Calculated properties

Mg2Zn3O5 in R3m by vdW-DF2 => V/N 12.9 Å^3/atom
orthorhombic VSi2 in Fddd by DFT (PBE) => DOS near EF (about ±0.2 eV) 0.494 states/eV per atom
Si3N4 in I-43d, on the lattice of Ge3N4 by DFT-LDA => theoretical lowest direct bandgap 3.631 eV [lab value: unstrained Si3N4 (γ, spinel, Fd-3m): band gap = 5.05 eV]
HgClI in P-4m2 by r2SCAN+D3(BJ) => theoretical lowest direct bandgap 1.181 eV
rhombohedral AgNiMn2Sb2 in R3m, on the lattice of Mn2NiCuSb2 by DFT (PBEsol) => average nearest-neighbor distance ⟨dNN⟩ 2.474 Å, average nearest-neighbor distance at the 8-coordinate Ag site 2.627 Å
BaHfGe2Cl in Cc, -1.2% uniaxial strain along [100] by PET-MAD-S 1.6 (machine-learned potential) => energy relative to the unstrained structure 0.759 meV/atom, stress along the uniaxial loading direction (positive for tension) -0.755 GPa
InGa3Al2As6 in P3m1 by HSE06+D3(BJ) => theoretical lowest direct bandgap 1.109 eV
monoclinic SnSi3C2Ge2 in Cm by DFT-LDA (remark: doubtful: it includes the strain energy of another functional's geometry) => ΔEf 0.26 eV atom⁻¹
monoclinic CrCsP2Te7 in C2, +2% uniaxial strain along [100] by DFT (PBE) => lattice constant a 10.41 Å, length of lattice vector b 11.09 Å, c lattice constant 7.752 Å, crystal density 4.257 g/cm^3, average nearest-neighbor distance ⟨dNN⟩ 2.671 Å, minimum distance from Cr to its nearest neighbors 2.677 Å
Ta3Ge4Si2 in C222, +1% uniaxial strain along [001] by PET-MAD-S 1.6 (machine-learned potential) => V/N 15.4 Å^3/atom
rhombohedral Zn in R-3m by r2SCAN+D3(BJ) => DOS near EF (about ±0.2 eV) 0.243 states/eV per atom, mean carrier speed at the Fermi energy 14.31 10⁵ m/s
Mo2SSe3, 2D sheet by HSE06 hybrid DFT => theoretical lowest direct bandgap 1.924 eV
rhombohedral ZnPbSeTe in R3m by DFT (PBE) (remark: doubtful: the cell is unstable against strain in DFT) => C11 -2.63 GPa, C12 67.47 GPa, C13 1.61 GPa, C33 17.82 GPa, C44 -48.58 GPa
Cu2FeSnS4 in I-42m, +1.5% uniaxial strain along [110] by DFT (PBE) => theoretical bandgap 0.00 eV [lab value: unstrained Cu2FeSnS4 (tetragonal stannite, I-42m): band gap = 1.32 eV (powder, UV-Vis-NIR absorption)]
cubic ZrHfBa2O6 in Fm-3m, -2% biaxial strain in the (001) plane by DFT (PBEsol) => V/N 14.1 Å^3/atom
monoclinic V2NbTaO10 in Pm, +2% uniaxial strain along [010], other dimensions held by revPBE => hole effective mass (harmonic mean over directions) 2.467 m_0
tetragonal FeBiO3 in P4mm, at 2 GPa by rev-vdW-DF2 => lattice constant a 3.703 Å, c lattice constant 4.670 Å, crystal density 8.111 g/cm^3, average nearest-neighbor distance ⟨dNN⟩ 1.991 Å, minimum distance from O to its nearest neighbors 1.856 Å, longest center-to-vertex distance in the O coordination polyhedron 1.955 Å [lab value: FeBiO3 (R3c) at ambient pressure: density = 8.38 g/cm³ (bulk)]
rhombohedral Ta2LiNaSe6 in R3 by DFT (PBE) => hole effective mass (harmonic mean over directions) 0.577 m_0
orthorhombic NbHf2CN2 in Imm2 by r2SCAN+rVV10 => DOS near EF (about ±0.2 eV) 0.304 states/eV per atom
hexagonal AuPt in P-6m2, -0.5% uniaxial strain along [0001] by DFT (PBEsol) => DOS near EF (about ±0.2 eV) 0.527 states/eV per atom, mean carrier speed at the Fermi energy 7.005 10⁵ m/s, energy relative to the unstrained structure 0.211 meV/atom, stress along the uniaxial loading direction (positive for tension) -1.130 GPa
orthorhombic TiCaAsI in Pmm2 by DFT (PBEsol) => ΔEf -0.59 eV atom⁻¹
orthorhombic NiCoB2 in Amm2 by SevenNet-l3i5 (machine-learned potential) => V/N 7.9 Å^3/atom
tetragonal Ga5P4As in I-4 by GFN1-xTB (tight binding) => lowest zone-center optical phonon frequency (negative if imaginary) 89.53 cm-1
rhombohedral SnSSe in R3m, -0.8% uniaxial strain along [1-100] by SevenNet-0 (machine-learned potential) => energy relative to the unstrained structure 0.198 meV/atom, stress along the uniaxial loading direction (positive for tension) -0.306 GPa
ZrGeO4 in I41/a, +1.2% biaxial strain in the (110) plane by HSE06@PBE => theoretical bandgap 5.87 eV
trigonal Mg2CaSb2 in P-3m1, +1% uniaxial strain along [11-20] by DFT (PBE) => average transverse strain -0.255 %
monoclinic Pb2ZnMg2 in P2/c by PET-OMAD-S (machine-learned potential) (remark: doubtful: it relaxed to a cell whose proportions differ from the given one's by over 8%) => ΔEf 0.06 eV atom⁻¹
WO3 in Cmcm, -3% uniaxial strain along [100] by MACE-MPA-0 (machine-learned potential) => energy relative to the unstrained structure 7.575 meV/atom, stress along the uniaxial loading direction (positive for tension) -5.577 GPa
trigonal Sn2Si3C4Ge in P3m1, -2.25% biaxial strain in the (0001) plane, other dimensions held by LAK => DOS near EF (about ±0.2 eV) 0.138 states/eV per atom
TaHfSe4, 2D sheet, -1% uniaxial strain in its plane, at right angles to a shortest lattice vector by DFT (PBE) => resulting in-plane strain in the transverse direction 0.197 %
HSnPO3, 2D sheet, +2.25% uniaxial strain in its plane, at right angles to a shortest lattice vector, other dimensions held by HSE06@PBE => theoretical lowest direct bandgap 5.354 eV
Ti3VC2N2 in R3m by PET-OMAD-S (machine-learned potential) => lowest zone-center optical phonon frequency (negative if imaginary) 153.1 cm-1